{"formula": "BaPbHf2O6", "sg": "P4/mmm", "case": "-0.8% (001) biaxial strain", "xc": "DFT (PBE)", "atomic volume [Å³ per atom]": 14.5}
{"formula": "baddeleyite (zirconia)", "case": "-3% (001) biaxial strain", "experiment": "unstrained ZrO2 (P21/c): volume = 11.72 Å³/atom (diffraction)", "xc": "DFT (PBEsol)", "atomic volume [Å³ per atom]": 11.3}
{"formula": "HfPtSi2", "sg": "Pmc21", "case": "-2.4% (010) biaxial strain", "xc": "PET-OMat-S (machine-learned potential)", "atomic volume [Å³ per atom]": 16.2}
{"formula": "Li3Cd", "sg": "Fm-3m", "xc": "PET-OMAD-S (machine-learned potential)", "atomic volume [Å³ per atom]": 17.7}
{"formula": "NbMo3S8", "sg": "Pmm2", "case": "+1.2% (010) biaxial strain", "xc": "PBE+D3(BJ)", "atomic volume [Å³ per atom]": 17.9}
{"formula": "Zn4S3Se", "sg": "P3m1", "xc": "PBE+D3(BJ)", "atomic volume [Å³ per atom]": 20.1}
{"formula": "CdGa2Bi2", "sg": "Cmmm", "xc": "DFT-LDA", "atomic volume [Å³ per atom]": 25.0}
{"formula": "Mn2Rh2SbBi3", "sg": "Pm", "xc": "DFT (PBE)", "atomic volume [Å³ per atom]": 22.2}
{"formula": "ruthenium aluminide", "sg": "R-3m", "experiment": "RuAl (Pm-3m): volume = 13.39 Å³/atom (diffraction)", "xc": "MS2", "atomic volume [Å³ per atom]": 13.8}
{"formula": "ordered In0.2Ga0.4Al0.4N", "sg": "R3m", "case": "-1.6% (11-20) biaxial strain", "xc": "r2SCAN meta-GGA", "atomic volume [Å³ per atom]": 11.6}
{"formula": "B27 titanium monosilicide", "case": "ε_[100] = -2%, uniaxial", "xc": "MACE-MPA-0 (machine-learned potential)", "atomic volume [Å³ per atom]": 14.6}
{"formula": "Mo2CrAs", "sg": "I222", "xc": "DFT (PBE)", "atomic volume [Å³ per atom]": 14.8}
{"formula": "Er4CoAs", "sg": "P4/mcc", "xc": "DFT (PBE)", "atomic volume [Å³ per atom]": 23.8}
{"formula": "ordered Hg0.5Zn0.5Se0.5Te0.5", "sg": "P3m1", "case": "+3% (11-20) biaxial strain", "xc": "PET-OMat-S (machine-learned potential)", "atomic volume [Å³ per atom]": 31.2}
{"formula": "TaCo2", "sg": "Fd-3m", "case": "-1% biaxial strain in the (111) plane", "experiment": "unstrained TaCo2 (Fd-3m): volume = 12.59 Å³/atom (diffraction)", "xc": "PET-OMat-S (machine-learned potential)", "atomic volume [Å³ per atom]": 12.5}
{"formula": "Mg2Gd3Tl2", "sg": "P63/mmc", "xc": "PBE+U", "atomic volume [Å³ per atom]": 28.8}
{"formula": "hcp hafnium", "sg": "P63/mmc", "experiment": "volume = 22.35 Å³/atom (diffraction)", "xc": "PET-OMat-S (machine-learned potential)", "atomic volume [Å³ per atom]": 22.4}
{"formula": "SrZn2As2", "sg": "P-3m1", "xc": "DFT (PBE)", "atomic volume [Å³ per atom]": 23.1}
{"formula": "ordered NiGe0.5Si0.5", "sg": "Pmm2", "case": "ε_[100] = +2.4%, uniaxial", "xc": "DFT (PBE)", "atomic volume [Å³ per atom]": 12.6}
{"formula": "orthorhombic perovskite magnesium titanate", "sg": "Pnma", "experiment": "MgTiO3 (R-3): volume = 10.26 Å³/atom (diffraction)", "xc": "rigid-ion Morse (force field)", "atomic volume [Å³ per atom]": 10.1}
{"formula": "ScAlN2", "sg": "P4/mmm", "case": "at 6 GPa", "xc": "DFT (PBEsol)", "atomic volume [Å³ per atom]": 9.7}
{"formula": "cubic rubidium germanium bromide", "sg": "Pm-3m", "experiment": "RbGeBr3 (Pna21): volume = 34.80 Å³/atom (diffraction)", "xc": "PBE+D3(BJ)", "atomic volume [Å³ per atom]": 32.8}
{"formula": "Nb3MoS7Se", "sg": "P3m1", "case": "+1.5% biaxial strain in the (0001) plane", "xc": "PBE+D3(BJ)", "atomic volume [Å³ per atom]": 19.1}
{"formula": "thiospinel tricobalt tetrasulfide", "case": "-1% (001) biaxial strain", "experiment": "unstrained Co3S4 (Fd-3m): volume = 14.84 Å³/atom (diffraction)", "xc": "DFT (PBEsol)", "atomic volume [Å³ per atom]": 13.7}